Compound, Space group, Case, Theory, Remark, Result, measured
Cl2CoO2Sr2, I4/mmm, -, hybrid DFT (HSE06), doubtful: it includes the strain energy of another functional's geometry, heat of formation -2.4 eV/atom, -
intermetallic Ni2In, Cmcm, -1.5% uniaxial strain along [100], DFT (PBEsol), -, atomic volume 13 Å3/atom, unstrained Ni2In (P63/mmc): volume = 13.56 Å³/atom (diffraction)